With LDA, we obtain for a neutral Pt vacancy defect in C15 SrPt2 (supercell of 24 atoms, under platinum-rich conditions) a defect formation enthalpy ΔH_f of 2.27 eV.
With HSE06@PBE, we obtain for a tetragonal GaAl4P5(100) slab (space group I-4) (slab thickness = 13.1 Å) a theoretical E_gap of 1.49 eV.
With r2SCAN, we obtain for the (11-20) surface of w-BN (space group P63mc) (5.1 Å film) (remark: doubtful: it includes the strain energy of another functional's geometry) a surface energy of 2.29 J m-2.
Calculations on an orthorhombic VNbO4(100) slab (space group Imm2) (slab thickness = 4.0 Å) with PBEsol yield an ionization energy of 4.14 eV.
Calculations on a neutral Al vacancy defect (site 1 of 2) in rhombohedral Al4C3 (28-atom host supercell) with revPBE yield a maximum atom-resolved spin moment of 0.091 μ_B.
Calculations on a (110)-oriented film of V2CB (~8 Å slab cut parallel to {100} of the cubic parent structure, with Ti occupying the outermost V sites) with LDA yield a vacuum work function of 4.92 eV.
Calculations on an orthorhombic Ge2Si(100) slab (space group Pmn2_1) (8.0 Å thick hydrogen-passivated film) with PW91 yield an ionization energy of 4.61 eV.
With PBE, we obtain for orthorhombic CuAlF4 (space group Cmmm) a theoretical E_gap of 0.71 eV.
Calculations on a neutral N interstitial in A15 Nb3Sn (space group Pm-3n) (32-atom cell, Sn-rich) with PBE yield a defect formation enthalpy ΔH_f of -0.93 eV.
With PBEsol, we obtain for the (010) surface of Cd3ZnTe4 (space group Cm) (4.5 Å film) a surface energy of 0.22 J m-2.
With PBE, we obtain for a trigonal AgGaO2(11-20) slab (space group P3m1) (slab thickness = 9.6 Å) (remark: doubtful: the cells may differ in a second way, such as a distortion that only some of them made, so their differences needn't come from the stated change) an ionization energy of 6.00 eV.
Calculations on tetragonal SnGe2N4 (space group I-42d) with PBE yield a volume per atom of 13.0 Å^3/atom.
Calculations on monoclinic GaInO3 (space group Cm) with MACE-MPA-0 (machine-learned potential) yield a volume per atom of 12.7 Å^3/atom. Experimentally, GaInO3 (P63/mmc) has a volume of 11.42 Å³/atom (diffraction).
With r²SCAN+rVV10, we obtain for Nb2WMoS8 (space group Pmm2) a lattice parameter a of 3.259 Å, a b lattice parameter of 12.12 Å and a length of lattice vector c of 5.646 Å.
Calculations on a 4H-Au(0001) slab (space group P6_3/mmc) (slab thickness = 16.8 Å) with RPBE yield a density of states N(E) averaged over approximately E_F ± 0.2 eV of 0.306 states/eV per atom.
Calculations on a 2D form of orthorhombic C (space group Fmmm) (5-layer stack) with rVV10 (remark: doubtful) yield a cleavage energy of 0.51 J m-2.
With r2SCAN, we obtain for a trigonal Ga2NP(11-20) slab (space group P3m1) (slab thickness = 3.5 Å) (remark: doubtful: it includes the strain energy of another functional's geometry) a surface energy of 0.38 J m-2.
Calculations on trigonal SnReS4 (space group P3m1) with PBE+D3(BJ) yield a lattice parameter a of 6.828 Å and a length of lattice vector c of 11.67 Å.
Calculations on a Fe atom occupying a Co lattice site in tetragonal CoNiAl2 (space group P4/mmm) (12.5% Fe doping) with PBE yield a lattice parameter a of 4.048 Å, a length of lattice vector c of 2.907 Å, a mean dopant–neighbour distance over the 8 closest atoms of 2.486 Å and a relative change in volume per atom of -0.009 %.
With MACE-MPA-0 (machine-learned potential), we obtain for a neutral O vacancy defect (next to 1 Ti) in tetragonal Pb2ZrTiO6 (space group I4mm) (30-atom supercell, referenced to the pure elements) a defect formation enthalpy ΔH_f of 4.90 eV.
Calculations on a rhombohedral CdMnSSe(11-20) slab (space group R3m) (slab thickness = 7.6 Å) with PBE (remark: not the ground state; doubtful: it includes the strain energy of another functional's geometry) yield a surface energy of 0.43 J m-2.
With PBEsol, we obtain for trigonal Al3P2As (space group P3m1) a theoretical E_gap of 1.22 eV.
Calculations on GaP with PBE yield a lattice parameter a of 5.503 Å, a mass per unit volume of 4.013 g/cm³, a ⟨d_NN⟩ of 2.383 Å and an average distance between P and its 4 nearest neighbours of 2.383 Å. As measured, it has a = 5.45 Å (zincblende, 300 K) and a density of 4.14 g/cm³.
With PBEsol, we obtain for tetragonal Co3Pd2 (space group I4/mmm) a magnetization M of 1.18 μB/atom.